First-principles data

Q: What does N12-SX give for NaAcTe$_2$(11$\bar{2}$0) (#166) (7.1 Å thick film)?
A: The theoretical electronic band gap is 1.85 eV.

Q: What does r²SCAN+D3(BJ) give for Cu$_2$ZnSiS$_3$Se(010) (#8) (3.7 Å thick film)?
A: The theoretical electronic band gap is 2.38 eV.

Q: What does PBEsol give for Sr$_2$PdGa$_3$(11$\bar{2}$0) (#187) (8.7 Å thick film)?
A: The theoretical electronic band gap is 0.00 eV.

Task: estimate the PBEsol result for BaSn2Te3 (P-1).
Answer: theoretical electronic band gap 0.71 eV

Q: What does PBEsol+D3(BJ) give for AgAuB2O4 (C2)?
A: The theoretical electronic band gap is 2.03 eV.

Q: What does rVV10 give for a free-standing 2D crystal of In$_2$Ga$_2$Se$_5$Te (#8) (1-layer)?
A: The theoretical electronic band gap is 0.41 eV.

Q: What does AM05 give for Co$_3$PtCu$_3$(11$\bar{2}$0) (#160) (6.4 Å thick film)?
A: The theoretical electronic band gap is 0.00 eV.

Task: estimate the PBEsol result for the (010) surface of Ga2S3 (Cm) (5.5 Å film).
Answer: theoretical electronic band gap 1.31 eV
As measured, bulk Ga2S3 (monoclinic, Cc) has a band gap of 3.05 eV (single crystal, 300 K, thermoreflectance).

Q: What does LDA give for the (10-10) surface of Mg2Tl (P-62m) (14.1 Å film)?
A: The theoretical electronic band gap is 0.00 eV.

Task: estimate the HSE06 result for the (101) surface of Mn2Al (I4/mmm) (10.5 Å film) (remark: doubtful).
Answer: theoretical electronic band gap 0.00 eV

Task: estimate the HSE06 result for MnNi$_2$Ga$_3$(110) (#123) (7.7 Å thick film).
Answer: theoretical electronic band gap 0.00 eV

Q: What does r2SCAN give for Rh$_2$AgZn$_3$ (#65)?
A: The theoretical electronic band gap is 0.00 eV.

Q: What does PBEsol give for a film with its surfaces parallel to the (110) planes of ScAuAgGa (thickness: approx. 9 Å)?
A: The theoretical electronic band gap is 0.00 eV.

Task: estimate the HSE06 result for Y$_2$NiZn(110) (#123) (12.1 Å thick film).
Answer: theoretical electronic band gap 0.00 eV

Q: What does HSE06 give for the (110) surface of MgC2 (P42/mnm) (13.9 Å film)?
A: The theoretical electronic band gap is 3.63 eV.

Q: What does HSE06+D3(BJ) give for a free-standing 2D crystal of ZrSnTe$_4$ (#10) (2 monolayers)?
A: The theoretical electronic band gap is 0.00 eV.